Compound, Space group, System, Theory, Remark, Result, experimental value
CuScS2, I-42d, -, DFT (r2SCAN), -, lowest optical phonon at the zone centre (negative if imaginary) 65.37 cm⁻¹, -
Mn2CoSn, F-43m, "(111) plane strained biaxially by +2%, remaining dimensions unchanged", MS-PBEl, "doubtful: the run may have ended in a false, metastable or unconverged electronic or spin state", net magnetic moment 2.24 μB per atom, "unstrained Mn2CoSn (F-43m): saturation moment per atom 0.745 μB (polycrystal, 5 K, SQUID)"
TiSiC2, P-4m2, uniaxial strain ε = +2.4% along [100], DFT (r2SCAN), -, lowest optical phonon at the zone centre (negative if imaginary) 274.2 cm⁻¹; mean lattice thermal conductivity at 300 K 97.55 W/(m K); lattice thermal conductivity across the c axis at 300 K 112.7 W/(m K); lattice thermal conductivity along the c axis at 300 K 67.28 W/(m K); mean lattice thermal conductivity at 300 K with a single isotope of each element 107.9 W/(m K), -
ordered ScSe0.5S0.5, R-3m, -, DFT (r2SCAN), -, "resistivity times mean free path, ρλ (in the basal plane) 14.15 10⁻¹⁶ Ω m²; resistivity times mean free path, ρλ (along c) 34.87 10⁻¹⁶ Ω m²", -